Computed values

Co4Mn5S8Cl2 (space group P-4m2)
functional: r2SCAN+rVV10
volume: 20.3 A^3/atom

AgAsO2 (space group C2)
functional: r2SCAN meta-GGA
volume: 16.7 A^3/atom

Ag3SI (space group Pmc2_1)
functional: rev-vdW-DF2
volume: 22.9 A^3/atom
experiment: Ag3SI (R3): volume 23.27 Å³/atom (diffraction)

RbK2Au3As2 (space group R-3m)
functional: r2SCAN+rVV10
volume: 27.3 A^3/atom

TlCu2F7 (space group Imma)
functional: r2SCAN+rVV10
volume: 12.9 A^3/atom

CsTlSnSe3 (space group P-1)
functional: r2SCAN+rVV10
volume: 38.0 A^3/atom

ScRhZn2 (space group Fm-3m)
functional: r2SCAN meta-GGA
volume: 15.1 A^3/atom

cubic perovskite PbVO3
functional: DFT (PBE)
volume: 11.8 A^3/atom
experiment: PbVO3 (P4mm): volume 13.53 Å³/atom (300 K, diffraction)